First-principles data

* δ′-niobium mononitride (space group P63/mmc, no. 194): r²SCAN, at 300 K with vibrations r2SCAN volume at 300 K including vibrational effects 10.74 Å³ per atom [expt.: volume = 10.55 Å³/atom (diffraction)]
* HfMoAl6 (space group P4/mmm): r2SCAN meta-GGA bulk modulus B 131 GPa
* CeCd(PO4)2 (space group I-4m2, no. 119): HSE06 hybrid DFT computed Eg 3.14 eV
* KAlSb4 (space group Pnma, no. 62), (203) surface: r²SCAN+rVV10 (remark: may be polar) surface energy per unit area 0.58 J m⁻²
* PaCF (space group C2/m): rev-vdW-DF2 mass density 10.25 g/cc, formation energy with respect to competing phases 12 meV atom⁻¹, density of states at the Fermi energy 0.87 per eV per atom
* HgZnO2 (space group R-3m, no. 166): r2SCAN meta-GGA mass density 9.20 g/cc, formation energy with respect to competing phases 58 meV atom⁻¹, cohesive energy 2.87 eV/atom
* NaHg7 (space group Fm-3m, no. 225): r2SCAN meta-GGA E_form -0.10 eV/atom
* Ba2CaC6O6N6 (space group R-3, no. 148): r2SCAN meta-GGA elastic shear modulus 25 GPa, elastic modulus 65 GPa
* Ba2PdGa7 (space group P4mm), (112) surface: r2SCAN meta-GGA surface energy per unit area 0.78 J m⁻²
* AgCdAlTe3 (space group I-42d, no. 122), temperature: 300: Boltzmann equation in r²SCAN directionally averaged lattice thermal conductivity κL at 300 K from the r2SCAN phonon BTE 1.78 W m⁻¹ K⁻¹, worst-direction phonon thermal conductivity kph at 300 K (Boltzmann transport, r2SCAN) 1.63 W m⁻¹ K⁻¹, lattice thermal conductivity anisotropy ratio κ_max/κ_min at 300 K (BTE, r2SCAN) 1.14, r2SCAN average phonon linewidth-to-frequency ratio at 300 K 2.7 %, wave-like tunneling fraction of the lattice thermal conductivity at 300 K calculated with r2SCAN 7.10 %
* Hf2NiAl3 (space group R-3m, no. 166): r2SCAN meta-GGA bulk modulus B 140 GPa
* Tl4MgI6 (space group Im-3m, no. 229): r²SCAN+rVV10 net magnetic moment μ 0.00 μB/atom